Simulation summary

- tetragonal Hf3FeRh2 (P4/mmm, no. 123): DFT (PBEsol) (remark: doubtful) net spin moment 0.05 μB per atom
- Co3Si2 (R-3m), on the lattice of Co3Ge2: HSE06 hybrid DFT net spin moment 1.01 μB per atom
- orthorhombic Hf2MnN (Cmcm, no. 63): DFT (PBEsol) net spin moment 0.80 μB per atom
- rhombohedral ZnRhF6 (R-3, no. 148), (0001) in-plane biaxial strain of +1.6%: r²SCAN+rVV10 net spin moment 0.12 μB per atom
- rhombohedral YCrF6 (R-3, no. 148): r²SCAN50 net spin moment 0.38 μB per atom
- Ca4Pt2FeNiN2 (I4/mmm), +1.6% biaxial strain in the (001) plane, other dimensions held: r²SCAN+rVV10 net spin moment 0.20 μB per atom
- tetragonal AuNi2Zn (I-4m2, no. 119), cell parameters taken from AuCu2Zn: r²SCAN+rVV10 net spin moment 0.19 μB per atom
- Fe3Ga (Immm), +2% uniaxial strain along [010]: SCAN net spin moment 1.91 μB per atom
- tetragonal Ni8Sn (I4/mmm, no. 139): HSE03 (remark: doubtful: it relaxed to a cell whose proportions differ from the given one's by over 8%) net spin moment 0.59 μB per atom
- RbReCl6 (R-3), -1% biaxial strain in the (10-10) plane: r2SCAN meta-GGA net spin moment 0.25 μB per atom
- monoclinic Pb4ZnCuO6 (C2/m, no. 12), cell parameters taken from Ba4ZnCuO6: HSE06 hybrid DFT net spin moment 0.08 μB per atom
- triclinic K4CuP2S8 (P-1, no. 2): r2SCAN meta-GGA net spin moment 0.07 μB per atom
- rhombohedral ScSbNi2O6 (R3, no. 146), (11-20) in-plane biaxial strain of -0.5%: r2SCAN meta-GGA (remark: not the ground state) net spin moment 0.40 μB per atom
- orthorhombic Cu2MnSiSe2Te2 (Fmm2, no. 42): LMBJ net spin moment 0.62 μB per atom
- MnNbAl (P63/mmc), on the lattice of TiNbAl: DFT-LDA net spin moment 0.74 μB per atom
- L10 CoPt (P4/mmm, no. 123): HSE06 hybrid DFT (remark: doubtful: the cell isn't fully relaxed) net spin moment 1.34 μB per atom; vs measured: net moment = 1.2 μB/atom